DFT results

PBEsol predicts that In2 P1 Sb1 (P3m1) (under biaxial strain of -2.4% in the (101̄0) plane) has a volume of 28.7 Å³/atom. PET-OMat-S (machine-learned potential) predicts that Al2 Ga1 In2 P5 (R3m) has a volume of 23.0 Å³/atom. PET-OMat-S (machine-learned potential) gives Ge4 Ni2 Pd1 Ru1 (Pm) a volume of 14.8 Å³/atom. When C (Fd-3m) is measured, the volume is 5.67 Å³/atom (diffraction). RPBE gives carbon (P4₃2₁2) a volume of 5.7 Å³/atom. CHGNet 0.3.0 (machine-learned potential) predicts that Ti5NiBSi2 (Amm2) (+2% biaxial strain in the (001) plane) has a volume of 14.1 Å³/atom. Measurements on CuCrO2 (R-3m) find a volume of 10.91 Å³/atom (diffraction). PBE gives mcconnellite (cuprous chromite) (remark: not the ground state) a volume of 11.2 Å³/atom. As measured, unstrained Lu (P63/mmc) has a volume of 29.50 Å³/atom (diffraction). PET-OMAD-S (machine-learned potential) predicts that Lu (P63/mmc) (+1% biaxial strain in the (0001) plane) has a volume of 27.5 Å³/atom. PBE gives ZnFe2Se4 (Fd-3m) (no spin) a volume of 18.8 Å³/atom.